First-principles data

CdZn3S4 (space group Amm2) was studied in PBEsol, where its calculated smallest direct gap equals 1.756 eV. Experiment gives Cd0.25Zn0.75S (alloy, P63mc) a band gap of 3.2 eV (film, optical absorption). Within PBE, LiAg₂Zn (space group Fm3̄m) (remark: doubtful: the k-mesh, or the interpolation on it, may be too coarse) is found to have a density of states within about 0.4 eV of the Fermi energy of 0.318 states/eV per atom. The (101̄0) face of GaAl₅N₆ (space group P31m) (4.7 Å thick film) was studied in PBE, where its ionisation energy equals 5.40 eV. Within PBE, Ag₂In₂SeS₃ (space group C2) is found to have a mass density of 4.937 g/cm3, a mean NN distance of 2.540 Å, an a of 13.06 Å, a unit-cell parameter b of 5.961 Å, a lattice parameter c of 6.018 Å and a β (conventional cell) of 117.1 degrees. Within PBEsol, the (110) face of potassium hydride (KH) (space group Fm3̄m) (11.9 Å thick film) is found to have a surface formation energy of 0.33 J m-2. Within PBE, Co₂ZnSn (space group P4/mmm) (remark: doubtful: it includes the strain energy of another functional's geometry) is found to have an E_form of 0.07 eV atom⁻¹. orthorhombic NiGe (space group Pnma) was studied in PBEsol, where its density of states within about 0.2 eV of the Fermi energy equals 0.299 states/eV per atom. Within r²SCAN+rVV10, an atomically thin sheet of ordered Hf₀.₇₅Zr₀.₂₅Se₂ (space group C2/m) (1-layer-thick film) is found to have an EA of 5.02 eV. Within optB88-vdW, a sheet of BAs (space group P63/mmc) (1 layer) is found to have an ionisation energy of 5.08 eV. Within PBE, VTiGe₂ (space group Immm) is found to have a density of states within about 0.2 eV of the Fermi energy of 0.614 states/eV per atom and an average Fermi velocity of 3.917 10⁵ m/s. Within PBEsol, Cs₂PtH₆ (space group Fm3̄m) is found to have a calculated band gap of 3.76 eV. Within WC, galena (PbS) (space group Fm-3m) is found to have a calculated smallest direct gap of 0.322 eV. In experiments on it, the smallest direct gap is 0.41 eV (rocksalt, 300 K). Within r2SCAN, the (110) face of ordered Mg₀.₅Cd₀.₅Ag (space group Fm3̄m) (4.7 Å thick film) is found to have a work function of 3.98 eV. Within PBE+D3(BJ), SnGeSi₆O₁₆ (space group Fmmm) is found to have an electron effective mass of 0.37 mₑ. Within r2SCAN, the point defect Mo(Zr)⁰ (site 1 of 2) in Zr₃MoC₄ (space group R3̄m) (simulation box of 32 atoms) is found to have a mean outward relaxation of the nearest neighbours around the defect of -0.091 Å and a maximum host-atom displacement Δr_max of 0.247 Å. The point defect Si(As) in Na₃AsSe₃ (space group P2₁3) (1 in every 4 substituted) was studied in HSE06@PBE, where its calculated electronic gap between occupied and empty levels equals 1.426 eV, its M_tot per cell equals 1 μB and its maximum atom-resolved spin moment equals 0.190 μB.